Simulation summary

Compound  Symmetry  Case  Method  Remark  Result  expt.
Al3In  No. 139  +1% isotropic strain within the (001) plane  DFT (LDA)  doubtful: the k-mesh, or the interpolation on it, may be too coarse  lowest optical-branch frequency at the BZ center (negative for an imaginary mode) 124.0 cm^-1  -
Zr3TiO8  C222  -  GLLB-SC  doubtful  hole effective mass (harmonic mean over directions) 3.695 m_0  -
Ga5Al3N8  No. 8  -0.75% uniaxial strain parallel to [001]  GLLB-SC  -  average electron effective mass 0.25 m_0  -
Ba2SrO3  No. 164  -  DFT-PBE  -  theoretical bandgap energy 2.4 eV  -
Pd4GeSi  P-6m2  -  DFT-PBEsol  -  average DOS within approximately ±0.2 eV of the Fermi level 0.493 states/eV per atom  -
ditantalum pentoxide  No. 65  [010] axis strained by +2%, remaining dimensions unchanged  CHGNet 0.3.0 (machine-learned potential)  -  strain energy 5.767 meV/atom; uniaxial stress (+ tensile, − compressive) 6.389 GPa  -
tetragonal perovskite lead(II) titanate  -  -  GW (G0W0@LDA)  -  theoretical bandgap energy 3.2 eV  -
Cr2Br5  C2/c  -  DFT-r2SCAN  -  theoretical bandgap energy 0.5 eV  -
Na3ScAs2  No. 65  under 4 GPa  DFT-PBE  -  average volume per atom 27 A^3/atom  -
CdZnSe2  P-4m2  -  DFT-r2SCAN  -  hole effective mass (harmonic mean over directions) 0.256 m_0  -
zincblende gallium monoarsenide  -  shear strain of +1.5% between the [110] and [001] directions  MACE-MPA-0 (machine-learned potential)  -  strain energy 0.758 meV/atom; stress in shear 0.687 GPa  -
Si2CO6  No. 5  [010] axis strained by +2.4%, remaining dimensions unchanged  DFT-PBE  -  theoretical lowest direct bandgap 6.507 eV  -
CrVO3  No. 155  +1% isotropic strain within the (0001) plane  DFT-PBE  -  maximum local spin moment 2.619 Bohr magnetons; strain energy 1.173 meV/atom; average in-plane stress (σxx + σyy)/2 (tensile > 0) 2.183 GPa  -
TaSiC2  No. 156  -3.6% uniaxial strain parallel to [0001]  SevenNet-l3i5 (machine-learned potential)  -  strain energy 12.13 meV/atom; uniaxial stress (+ tensile, − compressive) -8.618 GPa  -
Na3CaLuSe4  No. 215  -  SevenNet-l3i5 (machine-learned potential)  -  lowest optical-branch frequency at the BZ center (negative for an imaginary mode) 34.48 cm^-1  -
PIN  No. 123  -  DFT-PBEsol  doubtful: it includes the strain energy of another functional's geometry  ΔHf -1.8 eV atom⁻¹  -
InAlTe3  No. 194  -  DFT-PBE  -  compression modulus 42 GPa  -
Ti2CoPtSi2  No. 11  [100] axis strained by +3.6%, remaining dimensions unchanged  DFT-PBEsol  -  average DOS within approximately ±0.4 eV of the Fermi level 0.669 states/eV per atom; strain energy 15.48 meV/atom; uniaxial stress (+ tensile, − compressive) 10.08 GPa  -
AsSbSTe2  No. 160  -  DFT (LDA)  -  average volume per atom 26 A^3/atom  -
orthorhombic tridymite (silicon(IV) oxide)  No. 20  -  DFT-r2SCAN  -  compression modulus 20 GPa  SiO2 (rutile-type (stishovite), P42/mnm): bulk modulus 302 GPa (ultrasonic interferometry)
Ni3CuAl2  No. 187  -  MACE-MPA-0 (machine-learned potential)  -  ΔHf -0.4 eV atom⁻¹  -
Sn2Sb2SeTe4  No. 8  -  DFT-PBE  -  average volume per atom 34 A^3/atom  -
TiIrSi2  P21/m  -  DFT-r2SCAN  -  average volume per atom 14 A^3/atom  -
CoPt  No. 221  -  DFT (LDA)  doubtful: the cell is unstable against strain in DFT  C11 153.1 GPa; C12 314.1 GPa; C44 157.1 GPa  -